Formula  Symmetry  System  Method  Remark  Result  experiment
ordered Ba0.25Sr0.75F2  R-3m  biaxially strained by -0.5% in the (0001) plane  PBEsol  -  calculated direct gap Eg,dir 6.820 eV  -
Sr5Si3  I4/mcm  biaxially strained by +1% in the (001) plane  PBE  -  strain energy 1.460 meV atom⁻¹; average of the two in-plane principal stresses (tension taken as positive) 0.612 GPa  -
cubic disilver oxide  -  -  PBE  -  volume per atom 19 Å^3/atom  volume = 17.50 Å³/atom (diffraction)
Ti2Sn2S7Se  P3m1  +2.4% uniaxial strain along [1-100], other dimensions held  LDA  -  strain energy 4.768 meV atom⁻¹; uniaxial stress (tension positive) 3.100 GPa  -
AlGa2SbAs2  P3m1  +1% biaxial strain in the (10-10) plane  PBEsol  -  unit-cell parameter c 10.20 Å; theoretical density 4.840 g/cm³; average nearest-neighbor distance 2.495 Å; shortest As–X distance (X in the first shell) 2.458 Å; maximum first-shell bond length around arsenic 2.511 Å; out-of-plane strain normal to (10-10) -0.664 %  -
VNbO4  I-4m2  -  r2SCAN  doubtful: it includes the strain energy of another functional's geometry  E_form -2.7 eV atom⁻¹  -
SiGe5N8  Pm  +0.75% uniaxial strain along [001]  HSE06@PBE  -  calculated direct gap Eg,dir 3.994 eV  -
HfSnO4  P-4m2  lattice parameters set to HfTiO4 values  GW (G0W0@PBE)  -  calculated direct gap Eg,dir 3.655 eV  -
ordered Mg0.25Zn0.75O  Cc  biaxially strained by -2% in the (001) plane  PET-OMat-S (machine-learned potential)  -  volume per atom 12 Å^3/atom  -
TaNb2VO10  Pm  uniaxially strained by -1% along [010]  r2SCAN  -  reciprocal of the direction-averaged inverse hole effective mass 2.804 mₑ; strain energy 1.043 meV atom⁻¹; uniaxial stress (tension positive) -2.308 GPa  -
EuAgBi  P63/mmc  biaxially strained by +2% in the (0001) plane  PET-OMat-S (machine-learned potential)  -  volume per atom 30 Å^3/atom  unstrained EuAgBi (P63/mmc): volume = 27.94 Å³/atom (diffraction)
Li3NbS4  P-43m  -  LDA  -  volume per atom 25 Å^3/atom  -
InAlN2  Cm  +1.6% biaxial strain in the (001) plane  PBEsol  -  volume per atom 13 Å^3/atom  -
TiNbCl6  Fm-3m  -  SCAN  doubtful: it includes the strain energy of another functional's geometry  E_form -1.4 eV atom⁻¹  -
zirconium diphosphide  Pnma  -  revPBE  doubtful: the average over energy may be far from the value at the Fermi level itself, and can even change the other way  electronic density of states near the Fermi level (within about 0.4 eV) 0.181 states/eV per atom  -
wurtzite cadmium(II) telluride  P63mc  -  Stillinger-Weber (force field)  -  G_Hill 19.94 GPa; isotropic Young's modulus in the Voigt–Reuss–Hill (VRH) scheme 51.76 GPa; stiffness matrix element C11 70.58 GPa; stiffness matrix element C12 30.35 GPa; stiffness matrix element C13 26.95 GPa; stiffness matrix element C33 73.94 GPa  CdTe (F-43m): shear modulus = 14.2 GPa; CdTe (zincblende, F-43m): Young's modulus = 37 GPa
tetragonal TiRh  -  -3% biaxial strain parallel to (110), zero out-of-plane strain  LDA+SOC  -  electronic density of states near the Fermi level (within about 0.2 eV) 1.206 states/eV per atom; average Fermi velocity 3.698 10⁵ m/s  -
RhIrAl2  P4/mmm  -  LAK  doubtful: it includes the strain energy of another functional's geometry  E_form -1.1 eV atom⁻¹  -
Tm3Co6Hg2  Im-3m  -  PBE  -  volume per atom 17 Å^3/atom  -
Au4N3Cl3  C2  -  PBEsol  doubtful  E_form 0.6 eV atom⁻¹  -
La2Ag3Au3Al4  Amm2  -  vdW-DF-C09  -  E_form -0.5 eV atom⁻¹  -
TiCrCSi  R3m  under uniaxial strain of -4.5% in the [0001] direction, other dimensions fixed  r2SCAN  -  average nearest-neighbor distance 2.118 Å; shortest Si–X distance (X in the first shell) 2.473 Å; maximum first-shell bond length around silicon 2.961 Å  -
TeSe5  C2  biaxially strained by +1.2% in the (001) plane  PBE+D3(BJ)  doubtful: the gap is so narrow that the bands may be inverted  effective mass of electrons 0.09 mₑ  -
CSi3  R3m  biaxially strained by -1.2% in the (0001) plane  PBEsol  -  electronic density of states near the Fermi level (within about 0.2 eV) 0.234 states/eV per atom; average Fermi velocity 8.389 10⁵ m/s; average of the two in-plane principal stresses (tension taken as positive) -2.399 GPa  -
Al7N2P3As2  Imm2  -  GFN1-xTB (tight binding)  -  G_Hill 32.02 GPa; isotropic Young's modulus in the Voigt–Reuss–Hill (VRH) scheme 83.80 GPa; νH 0.309; hardness (Vickers, empirical estimate) 4.835 GPa; polycrystalline longitudinal elastic wave velocity vl 6.259 km s⁻¹; speed of sound (shear waves, polycrystal) 3.294 km s⁻¹  -
K5AgSe3  P-62m  -  SevenNet-l3i5 (machine-learned potential)  -  lowest zone-centre optic mode frequency (negative when imaginary) 28.36 cm^-1  -
MoW3S8  Imm2  -  PBE+D3(BJ)  -  volume per atom 17 Å^3/atom  -
BN  F-43m  -3% uniaxial strain along [111]  r2SCAN  -  strain energy 18.00 meV atom⁻¹; uniaxial stress (tension positive) -32.77 GPa  -
TaGeC2  P3m1  P3m1 ordered phase, 38% dissimilar pairs  LDA  -  theoretical density 9.060 g/cm³; average nearest-neighbor distance 2.005 Å; unit-cell parameter a 3.250 Å; unit-cell parameter c 22.25 Å  -
antifluorite disodium selenide  -  +2% biaxial strain parallel to (110), zero out-of-plane strain  PBEsol  -  static relative permittivity 8  -
ordered Ga0.25Al0.75N  Pm  -  WC  -  calculated energy band gap 3.6 eV  Ga0.25Al0.75N (alloy, wurtzite, P63mc): band gap = 5.25 eV (film, 300 K, deep-UV photoluminescence)
NbCo2  P-3m1  -  MACE-MPA-0 (machine-learned potential)  -  E_form 0.3 eV atom⁻¹  NbCo2 (Fd-3m): formation enthalpy = -13.7 kcal/mol (298 K)